At the r2SCANh level, monoclinic strontium metaniobate shows a computed electronic band gap of 4.39 eV. Measurements on it find a band gap of 4.18 eV (powder, UV-vis diffuse reflectance absorption edge).
At the DD-r2SCANH with spin-orbit coupling level, trisodium antimonate in P2/c shows a computed electronic band gap of 6.06 eV.
At the HSE06 level, AgCuCdSnS4 in I-4 shows a computed minimum direct band gap of 1.19 eV, a computed energy gap including spin-orbit interaction of 1.17 eV, a mass density of 4.78 g/cm^3 and an energy relative to competing phases of 6 meV/atom.
At the HSE06, with r2SCAN's spin-orbit correction level, diantimony triselenide in P2_1/c shows a computed absorber energy bandgap (Eg) in the photodiode of 1.42 eV.
At the HSE06 level, KLaTe2 in R-3m shows a lattice thermal conductivity along the most conductive direction at 300 K from the Boltzmann transport equation with HSE06 of 2.85 W/m·K and a HSE06 isotope effect P = κ_pure/κ_nat − 1 on the lattice thermal conductivity at 300 K of 1.36 %.
According to Boltzmann equation in r2SCAN, K4ZnF6 in R-3c has a mean relative phonon linewidth at 300 K (BTE, r2SCAN) of 6.12 %.
According to r2SCAN+rVV10, In2SnBi2 in C2/m has a hyperbolic window width ΔE of 0.00 eV, a chroma of 1, a lightness in CIE L*a*b* colour space of 88.8, an a* (redness/greenness) of 0.00, a b* value of 1 and a lowest plasma energy ħω_p over all polarisations of 8.28 eV.
At the r2SCAN+rVV10 level, K6MgTe4 in P6_3mc shows an E_form of -1.24 eV atom⁻¹.
At the r²SCAN level, Cs5K4Au in I4/mmm (remark: the magnetic order is undecided) shows a net spin moment of 0.03 μB per atom.
At the r²SCAN level, 1T-LiTiS2 in P-3m1 shows a bulk modulus B0 of 60 GPa.
According to HSE06+D3, CdGa4As4S in R3m has a net spin moment of 0.00 μB per atom.
At the r2SCAN0 level, YLF (lithium yttrium tetrafluoride) shows a net spin moment of 0.00 μB per atom.
According to r2SCAN+rVV10, ordered MgTe0.5S0.5 in I-42d has an E_form of -1.31 eV atom⁻¹.
According to r²SCAN, Heusler Au2HfIn has a modulus of elasticity in shear of 27 GPa and a Young's modulus E of 77 GPa.
At the HSE06 level, CuCd2AlSe4 in I-4 shows a computed minimum direct band gap of 1.64 eV.
According to DD-RSH-CAM with spin-orbit coupling, wurtzite-derived Zn2PN3 has a computed energy by which the lowest direct gap exceeds the band gap with the DD-RSH-CAM functional of 0.89 eV.
At the r2SCAN+rVV10 level, anti-bixbyite trimagnesium dinitride shows a mass density of 2.75 g/cm^3, an energy relative to competing phases of -375 meV/atom and a cohesive energy of the solid of 3.97 eV atom⁻¹. In the lab, it shows a density of 2.71 g/cm³ (specific gravity) and a cohesive energy of 439.58 kcal/mol (0 K).
At the r²SCAN level, Mn2Fe3Al4 in I4/mmm (non-spin-polarized) shows a volume of 11.4 Å3/atom.
At the r²SCAN level, Sc2Ti2N3 in C2/m shows a color coordinate difference a* − b* of -9.9.
At the r2SCAN+U, with independent particles level, ScV2O4 in I4_1/amd shows an optical constant k of the film at 365 nm of 0.43 and a refractive index n of the film at 365 nm of 2.38.
According to r2SCAN+rVV10, for the best-conducting or the mean polarisation, NaIn2Ga in P4/mmm has a lowest plasmon energy (best-conducting or mean polarization) of 11.54 eV.
According to Boltzmann equation in r2SCAN, ZnTe in F-43m has a fractional contribution of intermode tunnelling to κph at T = 300 K from the phonon Boltzmann equation in r2SCAN of 1.00 %, a lattice thermal conductivity anisotropy ratio κ_max/κ_min at 300 K (BTE, r2SCAN) of 1.00, a lowest principal lattice thermal conductivity at 300 K from the phonon Boltzmann equation with r2SCAN force constants of 19.07 W/m·K, a mean relative phonon linewidth at 300 K (BTE, r2SCAN) of 1.00 % and an average lattice thermal conductivity at 300 K (r2SCAN) of 19.07 W/m·K. Experimentally, ZnTe (F-43m) has a thermal conductivity of 0.18 W/(cm K) (300 K, lattice part).
At the crystal optics for second-harmonic generation (r2SCAN's bands, shifted to HSE06's gap) level, rubidium tetraperoxoniobate in I-42m shows a double refraction for 1064 nm light of 0.000.
According to r2SCAN+U, ScMoO2 in C2/c has a mass density of 5.14 g/cm^3 and an energy relative to competing phases of 277 meV/atom.